Simulation summary

* AuSn₃ (space group Pm-3m, cubic): PET-OMAD-S (machine-learned potential) (remark: without LO-TO splitting) highest-frequency Γ mode without LO–TO splitting 111 cm^-1
* MoSe2, sheet: r²SCAN (remark: without LO-TO splitting) highest-frequency Γ mode without LO–TO splitting 353 cm^-1
* AuCuSnBi (space group P3m1, trigonal), +2% (11-20) biaxial strain: PBE (remark: without LO-TO splitting) highest-frequency Γ mode without LO–TO splitting 160 cm^-1
* In3Cu5O4 (space group C2): SevenNet-l3i5 (machine-learned potential) (remark: without LO-TO splitting) highest-frequency Γ mode without LO–TO splitting 574 cm^-1
* SnSi4C5 (space group Cm): GFN1-xTB (tight binding) (remark: without LO-TO splitting) highest-frequency Γ mode without LO–TO splitting 833 cm^-1
* wurtzite magnesia, -1.5% (11-20) biaxial strain: rigid-ion Morse (force field) (remark: without LO-TO splitting) highest-frequency Γ mode without LO–TO splitting 613 cm^-1; vs experiment: unstrained MgO (rocksalt, Fm-3m): highest zone-centre phonon 396.5 cm⁻¹ (single crystal, 295 K, infrared reflectance)
* B2 MgAg, [110] axis strained uniaxially by +3%: PBE+SOC (remark: without LO-TO splitting) highest-frequency Γ mode without LO–TO splitting 207 cm^-1
* carborundum (SiC) (space group R-3m, rhombohedral), [11-20] axis strained uniaxially by -1.6%: GFN1-xTB (tight binding) (remark: without LO-TO splitting) highest-frequency Γ mode without LO–TO splitting 841 cm^-1; vs experiment: unstrained SiC (3-layer polytype, F-43m): highest zone-centre phonon 795 cm⁻¹ (Raman)